Simulation summary

[PBE] ScYAl2O6 (P-3m1): average electron effective mass = 0.42 m_0
[PBE] WGeSi (I4mm), +2% equibiaxial strain in (001): unit-cell parameter a = 3.353 Å, lattice parameter c = 8.021 Å, density ρ = 10.48 g/cm³, mean distance to the closest neighbouring atom = 2.636 Å, smallest first-neighbour distance of germanium = 2.623 Å, longest Ge–neighbour distance in the first coordination sphere = 2.747 Å
[PBE] ordered Ge1.5Si1.5N4 (P-6), -2% equibiaxial strain in (0001): unit-cell parameter a = 7.733 Å, lattice parameter c = 3.044 Å, density ρ = 4.363 g/cm³, mean distance to the closest neighbouring atom = 1.759 Å, smallest first-neighbour distance of nitrogen = 1.722 Å, longest N–neighbour distance in the first coordination sphere = 1.849 Å
[PET-OMat-S (machine-learned potential)] ordered WS0.75Te1.25 (Pm) (remark: doubtful: it includes the strain energy of another functional's geometry): formation energy from the elements = -0.3 eV/atom
[r2SCAN] Pd5NiGe3 (Amm2), (001)-plane biaxial strain: -2.4%, cell clamped out of plane: density of states N(E) averaged over approximately EF ± 0.2 eV = 0.216 states/eV per atom, energy relative to the unstrained structure = 20.78 meV/atom, average in-plane stress (tensile positive) = -10.01 GPa
[MACE-MPA-0 (machine-learned potential)] RuIr (P3m1): formation energy from the elements = 0.0 eV/atom
[r2SCAN] Al4ZrC4 (P-3m1), ε = +2% along [1-100], all other strain components zero: density of states N(E) averaged over approximately EF ± 0.4 eV = 0.104 states/eV per atom, energy relative to the unstrained structure = 5.210 meV/atom, uniaxial normal stress (compression negative) = 7.044 GPa
[PBEsol] HfVO4 (I-4m2): cell volume per atom = 12 Å³/atom
[LDA] MgSn3O4 (P4mm): average electron effective mass = 0.49 m_0
[PBEsol] BaFe2HfO6 (R3), -2.4% equibiaxial strain in (0001): cell volume per atom = 12 Å³/atom
[PW91] fluorite-type LaH2 (Fm-3m), initial structure: fluorite: cell volume per atom = 15 Å³/atom; vs measured: volume 15.09 Å³/atom (diffraction)
[PBE] Ca3ZnF8 (Cmmm), -3.6% biaxial strain in the (100) plane: energy relative to the unstrained structure = 22.58 meV/atom, average in-plane stress (tensile positive) = -7.019 GPa
[PBEsol] Co2NiFe (I4/mmm): formation energy from the elements = 0.0 eV/atom
[r2SCAN] TiReGe (P-62m), +2% uniaxial strain along [11-20] (remark: doubtful: the k-mesh, or the interpolation on it, may be too coarse): density of states N(E) averaged over approximately EF ± 0.2 eV = 0.212 states/eV per atom
[MS2] B1 YAs: density of states N(E) averaged over approximately EF ± 0.2 eV = 0.095 states/eV per atom
[PET-OMat-S (machine-learned potential)] ordered Sr0.5Ca0.5Zr0.5Ti0.5O3 (P4/n), [110] axis strained uniaxially by -2.4%: cell volume per atom = 13 Å³/atom
[PBE] CdZn5S5Se (P3m1): θD from the mean sound velocity = 303.3 K
[PBE+D4] cubic LaAlO3, -1% equibiaxial strain in (111): computed E_gap = 3.5 eV; vs measured: unstrained LaAlO3 (phase not stated): band gap 5.8 eV
[GFN1-xTB (tight binding)] ordered Sn0.25Si0.25Ge0.5 (Cm): cell volume per atom = 25 Å³/atom
[PBEsol] ordered Hf0.25Ti0.75O2 (Cm), +3.6% equibiaxial strain in (001): unit-cell parameter a = 12.94 Å, lattice constant b = 3.973 Å, lattice parameter c = 8.799 Å, density ρ = 4.802 g/cm³, mean distance to the closest neighbouring atom = 1.877 Å, smallest first-neighbour distance of oxygen = 1.744 Å
[PBE+D3(BJ)] SnMgO2 (P21/m), -1% biaxial strain in the (001) plane: cell volume per atom = 16 Å³/atom
[SevenNet-l3i5 (machine-learned potential)] Au2PbPSb (Amm2), +3% equibiaxial strain in (001): cell volume per atom = 27 Å³/atom
[revTPSS] Ti3Co3GeSi2 (P-6): density of states N(E) averaged over approximately EF ± 0.2 eV = 0.719 states/eV per atom
[PBE] PbGe (F-43m): density of states N(E) averaged over approximately EF ± 0.2 eV = 0.196 states/eV per atom, avg. Fermi velocity vF = 7.948 10⁵ m/s